{"formula": "monoclinic ordered Sc0.5In0.5N", "sg": "Pm, #6", "case": "substitutional Ga on the In site (site 1 of 3), 1 out of 6", "xc": "HSE06", "remark": "doubtful: it includes the strain energy of another functional's geometry", "ΔE_sub [eV]": -0.39}
{"formula": "HfTaNb2S8", "case": "substitutional Te on the S site (next to 2 Nb and 1 Ta) in a sheet, 1 out of 24", "xc": "rMS-RPBEl", "remark": "doubtful: it includes the strain energy of another functional's geometry", "ΔE_sub [eV]": 0.80}
{"formula": "tetragonal ordered Ge0.2Si0.8", "sg": "I4_1/a, #88", "case": "substitutional As on the Ge site, 1 out of 8", "xc": "rev-vdW-DF2", "remark": "doubtful: it includes the strain energy of another functional's geometry", "ΔE_sub [eV]": 0.62}
{"formula": "triclinic Ca3Mg7In4", "sg": "P-1, #2", "case": "substitutional Ba on the Ca site (18-fold site), 1 out of 6", "xc": "r2SCAN", "a [Å]": 4.766, "length of lattice vector b [Å]": 9.054, "unit-cell parameter c [Å]": 9.593, "mean dopant–neighbour distance over the 18 closest atoms [Å]": 3.869, "change in average atomic volume [%]": 2.859}
{"formula": "rhombohedral Y8Pt3PSe4", "sg": "R-3m, #166", "xc": "PBEsol", "mean density of states in a window of roughly ±0.4 eV centred on E_F [states/eV per atom]": 0.627}
{"formula": "trigonal Rh7Co2", "sg": "P-31m, #162", "xc": "SevenNet-l3i5 (machine-learned potential)", "remark": "not the ground state", "atomic volume [Å³ per atom]": 13.6}
{"formula": "Pt", "sg": "Fm-3m", "case": "(111) surface, 9.0 Å film", "xc": "r2SCAN+SOC", "work function Φ [eV]": 5.73, "measured": "work function 5.7 eV (fcc, (111) face)"}
{"formula": "tetragonal copper iron tin sulfide", "sg": "I-42m, #121", "xc": "LDA", "remark": "not the ground state", "magnetic moment [μB per atom]": 0.44}
{"formula": "hexagonal Nb4NiInC2(11-20) surface", "sg": "P-6m2, #187", "case": "7.8 Å thick film", "xc": "BLYP", "remark": "doubtful: it includes the strain energy of another functional's geometry", "surface energy γ [J/m²]": 1.85}
{"formula": "PtNiGa", "sg": "C2/m", "case": "(110) surface, 10.2 Å film", "xc": "PBEsol", "mean density of states in a window of roughly ±0.2 eV centred on E_F [states/eV per atom]": 0.614}
{"formula": "Zr5Sb3As", "sg": "P63/mcm", "case": "Sn substituting for Sb, 1 in 12", "xc": "PBEsol", "mean density of states in a window of roughly ±0.4 eV centred on E_F [states/eV per atom]": 0.538}
{"formula": "rhombohedral Sb2SSe2", "sg": "R-3m, #166", "case": "two-dimensional structure, 1L nanosheet", "xc": "HSE06+D3", "mean nearest-neighbour distance [Å]": 2.787, "out-of-plane distance between the outermost atoms [Å]": 6.626, "a [Å]": 3.957}
{"formula": "orthorhombic lanthanum disulfide", "case": "substitutional P on the S site (site 2 of 3), 1 out of 32", "xc": "GAM", "remark": "doubtful: it includes the strain energy of another functional's geometry", "ΔE_sub [eV]": 1.18}
{"formula": "monoclinic Au3Ag2In3", "sg": "C2/m, #12", "case": "substitutional Pb on the In site (next to 4 Ag and 6 Au), 1 out of 9", "xc": "HSE06", "remark": "doubtful: it includes the strain energy of another functional's geometry", "ΔE_sub [eV]": 0.50}
{"formula": "monoclinic sodium hexafluoroferrate(III)", "xc": "HSE06", "computed maximum gap around the Fermi energy [eV]": 5.365, "computed E_gap (HOMO-LUMO) [eV]": 5.365, "max. atomic spin moment m_s [μB]": 4.262}
{"formula": "cubic ZrPtIn(110) surface", "sg": "F-43m, #216", "case": "11.2 Å thick film", "xc": "SG4", "mean density of states in a window of roughly ±0.2 eV centred on E_F [states/eV per atom]": 1.155}
{"formula": "BaScAuTe3", "sg": "Cmcm", "case": "As substituting for Te (3-fold site), 1 in 18", "xc": "MACE-MPA-0 (machine-learned potential)", "ΔE_sub [eV]": 0.85}
{"formula": "tetragonal tetratantalum hafnium pentacarbide(001) surface", "sg": "I4/mmm, #139", "case": "11.2 Å thick film", "xc": "PBEsol", "surface energy γ [J/m²]": 1.89}
{"formula": "TaCu2Zn3", "sg": "P4/mmm", "case": "neutral Cu-on-Ta antisite, 24-atom cell, from the pure elements", "xc": "PET-MAD-S 1.6 (machine-learned potential)", "formation energy E_f [eV]": 0.62}
{"formula": "hexagonal Hf2GaN", "sg": "P6_3/mmc, #194", "case": "neutral Hf-site vacancy, supercell size: 32 atoms", "xc": "HSE06", "mean density of states in a window of roughly ±0.4 eV centred on E_F [states/eV per atom]": 0.247}
{"formula": "tetragonal TiIr8", "sg": "I4/mmm, #139", "xc": "PET-OMat-S (machine-learned potential)", "formation energy per atom [eV per atom]": -0.27}
{"formula": "ReSeTe", "case": "sheet", "xc": "r2SCAN", "ionization potential [eV]": 5.06}
{"formula": "CoAgCu4", "sg": "P4mm", "case": "(110) surface, 3.7 Å film", "xc": "HISS", "mean density of states in a window of roughly ±0.2 eV centred on E_F [states/eV per atom]": 0.236, "max. atomic spin moment m_s [μB]": 1.986}
{"formula": "tetragonal AuAg2In", "sg": "P4/mmm, #123", "case": "substitutional Hg on the In site, 1 out of 8", "xc": "HSE06", "mean density of states in a window of roughly ±0.4 eV centred on E_F [states/eV per atom]": 0.276}